Within PBEsol, Ba2ScTaO6 (Pmm2) ((010) biaxial strain, ε = -3%) (remark: doubtful) is found to have a directionally averaged hole effective mass (harmonic mean) of 1.586 mₑ. Within PBE, NiCu2Al (P2/m) (-0.5% biaxial strain in the (001) plane) (remark: doubtful) is found to have an avg. in-plane stress (+ = tension) of -1.597 GPa. Zr6MnTe2 (P-62m) ((10-10) biaxial strain, ε = +3%) was studied in PBE, where its volume per atom equals 22.1 Å^3/atom. Within PBEsol, Pb2HfZrO6 (I4/m) is found to have an E_form of -2.61 eV per atom. Within HSEsol, indium nitride ((0001) biaxial strain, ε = +2%) (remark: doubtful: the step to a band edge, which was taken from another method's bands, may not hold here) is found to have a calculated band-gap energy of 0.50 eV. As measured, unstrained InN (P63mc) has a band gap of 0.7 eV (300 K, direct). Within revPBE, Ir5Ni3Ge4 (Pmm2) is found to have a mean density of states in a window of roughly ±0.4 eV centred on E_F of 0.584 states/eV per atom. ScFePd (Imma) was studied in PBE, where its mean density of states in a window of roughly ±0.2 eV centred on E_F equals 0.907 states/eV per atom, its spin polarization near the Fermi level equals -42.52 % and its largest on-site spin moment equals 2.420 Bohr magnetons. gallium nitride (P6_3/mmc) was studied in r2SCAN+D4, where its lowest q = 0 optical phonon frequency ν_opt (minus sign if imaginary) equals -368.8 1/cm, its ε_∞ (isotropic average) equals 5.887 and its static refractive index n(0) averaged over directions equals 2.426. As measured, GaN (wurtzite, P63mc) has an electronic permittivity of 5.35 (high-frequency) and a refractive index of 2.5 (298 K, near band gap energy). Within mBJ, Li2ZnTiH8 (P-1) (remark: doubtful) is found to have an electron band mass of 1.62 mₑ. Within PBEsol, Ge3Sn3N8 (P-6) is found to have an electron band mass of 0.17 mₑ. Within PBE, Mg2Ga2O5 (P21/m) is found to have a volume per atom of 12.3 Å^3/atom. lanthanum dititanate pyrochlore was studied in LDA, where its directionally averaged hole effective mass (harmonic mean) equals 0.644 mₑ. AgCu2Sn (Pmn2_1) ((001) biaxial strain, ε = -0.5%) was studied in PBE+rVV10L, where its calculated band-gap energy equals 0.00 eV. Within PBE, cadmium metasilicate (R-3c) (with the lattice vectors of MgSiO3) (remark: without LO-TO splitting) is found to have a top zone-centre optical mode of 911 1/cm. Sc5InN6 (C2/m) was studied in PET-MAD-S 1.6+D3(BJ) (machine-learned potential) (remark: without LO-TO splitting), where its top zone-centre optical mode equals 664 1/cm. Within GFN1-xTB (tight binding), wurtzite copper(I) chloride (remark: without LO-TO splitting) is found to have a top zone-centre optical mode of 256 1/cm. In experiments on CuCl (F-43m), the highest zone-centre phonon is 166 cm⁻¹ (4.2 K, inelastic neutron scattering). Within LDA, tantala (I4/mmm) (remark: doubtful: it includes the strain energy of another functional's geometry) is found to have a relative total energy (Cm phase taken as zero) of 169.7 meV/atom. Within LDA, CrFeB4 (P-6m2) (-1% uniaxial strain parallel to [1-100]) is found to have a mean density of states in a window of roughly ±0.2 eV centred on E_F of 0.476 states/eV per atom. Sb2Te3 (R-3m) (+2% biaxial strain in the (0001) plane) was studied in PBEsol+D3(BJ), where its lowest q = 0 optical phonon frequency ν_opt (minus sign if imaginary) equals 58.03 1/cm. Within PBE, RhCo (Pm-3m) is found to have a volume per atom of 13.1 Å^3/atom. SiGe5N8 (Pm) was studied in LDA, where its electron band mass equals 0.30 mₑ. SnTiC2 (R-3m) (pressure: 1.5 GPa) was studied in PBEsol, where its calculated band-gap energy equals 0.00 eV. rutile TiO2 (P42/mnm) (-3% biaxial strain in the (001) plane, other dimensions held) was studied in GW (G0W0 from PBE), where its calculated minimum direct band gap equals 3.333 eV. Measurements on unstrained TiO2 (rutile, P42/mnm) find a smallest direct gap of 3.2 eV. SrCuN (P6_3/mmc) was studied in PBEsol, where its E_form equals -0.15 eV per atom. Within LDA, HfV2O6 (C222) (no spin) is found to have a mean density of states in a window of roughly ±0.2 eV centred on E_F of 0.702 states/eV per atom. Within WC, WTiSi2 (Pmm2) ((001) biaxial strain, ε = -1%) is found to have a mean density of states in a window of roughly ±0.2 eV centred on E_F of 0.420 states/eV per atom and an average v_F of 5.738 10⁵ m/s. MnCoB2 (Pmn2_1) (-0.5% uniaxial strain parallel to [100]) was studied in PET-OMat-S (machine-learned potential), where its strain energy E_s equals 0.202 meV/atom and its applied uniaxial stress (σ > 0 for tension) equals -1.593 GPa. Mg4Zn3O7 (R-3m) (R-3m order with 43% unlike pairs) was studied in PBEsol, where its E_form equals -2.21 eV per atom. Within LDA, AlGa (P4/mmm) (pressure: 2 GPa) is found to have a mean density of states in a window of roughly ±0.2 eV centred on E_F of 0.361 states/eV per atom and an average v_F of 15.22 10⁵ m/s. Within PBE, TaSiC2 (P6_3mc) is found to have a c33 of 337.9 GPa and a c44 of 71.56 GPa. Cr3Ge (Pm-3m) was studied in PBEsol (remark: doubtful), where its average v_F equals 2.242 10⁵ m/s. Within MACE-MPA-0 (machine-learned potential), Te2Nb2O9 (Fdd2) is found to have a volume per atom of 15.8 Å^3/atom.